DFT results

| Crystal | Symmetry | System | Functional | Remark | Result | expt. |
|---|---|---|---|---|---|---|
| hexagonal TiAl | P-6m2 | +2% isotropic strain within the (0001) plane | PBE | - | density of states within about 0.2 eV of the Fermi energy 1.362 states/eV per atom; mean carrier speed at the Fermi energy 2.828 10⁵ m/s; strain-induced change in total energy 7.057 meV per atom; average in-plane normal stress (+ tensile, − compressive) 3.422 GPa | - |
| cubic RbNiF3 | Pm-3m | - | r2SCAN | - | mean atomic volume 13.4 Å³ per atom | RbNiF3 (P63/mmc): volume = 14.09 Å³/atom (diffraction) |
| trigonal AgCuSnBi | P3m1 | - | WC | - | density of states within about 0.2 eV of the Fermi energy 0.391 states/eV per atom; mean carrier speed at the Fermi energy 8.439 10⁵ m/s | - |
| tetragonal Fe5Co2PdNi2 | P4/mmm | uniaxial strain ε = +0.75% along [001] | PBE | - | net magnetic moment μ 1.88 μ_B/atom | - |
| InGaO3 | I4/mcm | at 6 GPa | PBEsol | - | calculated lowest direct band-gap energy E_dir 0.533 eV | InGaO3 (β-Ga2O3 type, C2/m) at ambient pressure: band gap = 3.3 eV (approximate) |
| tetragonal LiOH | P4/nmm | (001) in-plane biaxial strain of +2%, no out-of-plane cell relaxation | GW (G0W0@PBE) | - | calculated VBM–CBM gap 7.35 eV | - |
| orthorhombic ZnSnCSe | I212121 | uniaxial strain ε = +1.5% along [010] | HSE06 | - | calculated lowest direct band-gap energy E_dir 0.839 eV | - |
| orthorhombic LaAlO3 | Imma | (001) in-plane biaxial strain of +3.6%, no out-of-plane cell relaxation | r2SCAN | doubtful | hole effective mass (harmonic mean over directions) 1.715 mₑ | - |
| triclinic Rb2MnCu3F10 | P-1 | - | PBE+U | - | a-axis lattice constant 6.659 angstrom; b-axis lattice constant 6.683 angstrom; cell parameter along the c axis 7.236 angstrom | - |
| fluorite-type AuIn2 | - | - | MACE-MPA-0 (machine-learned potential) | - | Hill shear modulus 16.58 GPa; E_Hill 44.99 GPa; stiffness matrix element C11 75.22 GPa; stiffness matrix element C12 40.72 GPa; stiffness matrix element C44 16.16 GPa | - |
| trigonal SnSi3O8 | P3 | +3% isotropic strain within the (0001) plane | PET-OMAD-S (machine-learned potential) | - | mean atomic volume 18.5 Å³ per atom | - |
| Al3PAsSb | Cm | - | PBE | - | hole effective mass (harmonic mean over directions) 0.370 mₑ | - |
| Pt2Cu2Al | I4/mmm | - | PBE | - | density of states within about 0.2 eV of the Fermi energy 0.217 states/eV per atom | - |
| hexagonal In7P | P-6m2 | - | PET-MAD-S 1.6 (machine-learned potential) | doubtful: it relaxed to a cell whose proportions differ from the given one's by over 8% | formation energy per atom 0.12 eV per atom | - |
| hexagonal MgY2Se4 | P-6m2 | - | PET-OMat-S (machine-learned potential) | - | lowest optical phonon frequency at Γ (imaginary shown as negative) 30.03 1/cm | - |
| orthorhombic TaVO5 | Cmmm | lattice fixed to that of TaNbO5 | PBEsol | - | density of states within about 0.4 eV of the Fermi energy 0.198 states/eV per atom | - |
| orthorhombic Pt7Si4 | Imm2 | under an applied pressure of 4 GPa | MACE-MPA-0 (machine-learned potential) | - | mean atomic volume 14.7 Å³ per atom | - |
| cubic VFeNiGe | F-43m | - | SevenNet-l3i5 (machine-learned potential) | - | Hill shear modulus 37.67 GPa; E_Hill 106.9 GPa; stiffness matrix element C11 232.4 GPa; stiffness matrix element C12 216.3 GPa; stiffness matrix element C44 90.55 GPa; Hill-averaged Poisson ratio 0.420 | - |
| Ti2W3Cu | C2 | at 3 GPa | LDA | - | mean atomic volume 14.7 Å³ per atom | - |
| LiAuI4 | P21/c | +1.5% biaxial strain in the (001) plane | LDA | doubtful | hole effective mass (harmonic mean over directions) 0.836 mₑ | - |
| rhombohedral Zr2Nb3N5 | R-3m | under an applied pressure of 4.5 GPa | LDA | doubtful | density of states within about 0.2 eV of the Fermi energy 0.452 states/eV per atom | - |
| YSc2N3 | Cmcm | - | PBE | without LO-TO splitting | top zone-centre optical mode 567 1/cm | - |
| Ga3N2P | P3m1 | - | PET-OMat-S (machine-learned potential) | - | formation energy per atom -0.27 eV per atom | - |
| L12 Ni3Ge | - | - | PBE | - | K0 189 GPa | - |